SnGeSi4 (I-4m2) (-1.5% biaxial strain parallel to (001)) was studied in GFN1-xTB (tight binding), where its volume equals 23.5 Å^3/atom.
rubidium manganese tin sulfide (Rb2MnSnS4) (I-42m) was studied in N12, where its volume equals 26.2 Å^3/atom.
Experimentally, AlN (P63mc) has a volume of 10.43 Å³/atom (diffraction). Within MACE-MPA-0 (machine-learned potential), aluminum nitride (AlN) (R3m) is found to have a volume of 10.7 Å^3/atom.
SrCaIr2Fe2Ge4 (C222) was studied in DFT (r2SCAN), where its volume equals 18.2 Å^3/atom.
Within DFT (r2SCAN), Rb3AuC4N4 (R3c) is found to have a volume of 22.2 Å^3/atom.
the Mg-In-Sc-Ni compound MgIn3Sc4Ni2 (Amm2) was studied in HSE12s, where its volume equals 20.1 Å^3/atom.
ScGe2SbSeS4 (Cm) was studied in HSE12+SOC, where its volume equals 24.4 Å^3/atom.
SnTeS4 (C2/m) was studied in HSE06+D3, where its volume equals 24.1 Å^3/atom.